Simulation summary

Q: What does G0W0 from r²SCAN give for KF·4H₂O in P2₁/c?
A: The calculated lowest direct energy gap at the G0W0 level including spin–orbit interaction is 10.01 eV and the calculated difference between the direct and fundamental band gaps (G0W0+SOC) is 0.04 eV.

Q: What does r²SCAN give for the (311) surface of MgHgAs4 in F222 (remark: may be polar)?
A: The surface energy is 0.48 J/m2.

Task: estimate the r²SCAN result for OsIr in P4/mmm.
Answer: formation energy 0.06 eV per atom

Q: What does r²SCAN give for Sc2ZrGa in P-3m1?
A: The shear modulus is 44 GPa and the E-modulus is 112 GPa.

Q: What does r²SCAN+U+rVV10 give for PdV₂F₁₂ in R3̄?
A: The mean atomic volume is 12.3 Å3/atom.

Task: estimate the r²SCAN result for the (010) surface plane of Ag₄Cd₂Al₃ in Amm2.
Answer: E_vac − EF 4.35 eV

Q: What does r²SCAN give for Cr11Se18 in P2/m?
A: The K0 is 44 GPa.

Q: What does r²SCAN+U give for rhodonite (MnSiO₃) in P1̄?
A: The formation energy is -2.71 eV per atom.
When it is measured, the formation enthalpy is -301.3 kcal/mol (298 K).

Q: What does r²SCAN+rVV10 give for zinc-blende ZnSe in F-43m?
A: The calculated minimum direct energy gap is 1.88 eV.
When it is measured, the band gap is 2.67 eV (zincblende).

Q: What does r²SCAN give for Ca₃TeO₆ in R3̄?
A: The mean atomic volume is 14.0 Å3/atom.

Q: What does r²SCAN give for In₈Ga₆O₂₁ in P6₃/m?
A: The net spin moment is 0.00 μB per atom.

Task: estimate the HSE06 result for VP₂O₇ in Fdd2.
Answer: calculated electronic band gap 4.25 eV

Task: estimate the HSE06 result for NaTaWO₆ in C2/c.
Answer: calculated electronic band gap 3.37 eV

Task: estimate the r²SCAN+rVV10 result for PbSe₂O₅ in P2₁/c.
Answer: mean atomic volume 15.3 Å3/atom
In the lab, it shows a volume of 15.58 Å³/atom (295 K, diffraction).

Q: What does r²SCAN give for Y₂CrO₆ in P4₂/nnm?
A: The theoretical density is 4.44 g/cc, the formation energy with respect to competing phases is 38 meV atom⁻¹ and the E_coh per atom is 6.20 eV per atom.

Task: estimate the r²SCAN result for Zr19MoSb12N3Te in P312.
Answer: shear modulus 58 GPa and E-modulus 150 GPa

Q: What does r²SCAN give for the (100) surface plane of Cs₁₃LiMgGe₁₆ in P2₁/c (remark: may be polar)?
A: The surface energy is 0.32 J/m2.

Q: What does r²SCAN give for KHf₂Ta₃N₆ in P6̄m2?
A: The mean atomic volume is 11.9 Å3/atom.

Task: estimate the r²SCAN, against HSE06's band edges result for interstitial H in B3AsP2 in Cmc21.
Answer: EC − ED 1.13 eV, energy separation between the deepest defect level and the nearest band edge 0.68 eV, EA − EV 0.68 eV and H⁺ interstitial formation energy at the valence band edge 2.62 eV

Q: What does r²SCAN give for Na₉CaZr₂₄N₃₆ in Pm?
A: The theoretical density is 5.22 g/cc, the formation energy with respect to competing phases is 35 meV atom⁻¹, the E_coh per atom is 6.18 eV per atom and the DOS(EF) is 0.22 per eV per atom.

Task: estimate the r²SCAN result for the (201) surface plane of Y₅Ni₂ in C2/c (without spin polarization).
Answer: E_vac − EF 3.20 eV

Task: estimate the r²SCAN+rVV10 result for the (001) surface plane of RbSiF₅ in P2₁/c.
Answer: ionization potential 8.36 eV

Task: estimate the r²SCAN result for Ni₂InSi₂ in I4/mmm.
Answer: formation energy -0.13 eV per atom

Q: What does r²SCAN give for Zn₃W₃O₈ in R3̄m?
A: The shear modulus is 39 GPa and the E-modulus is 106 GPa.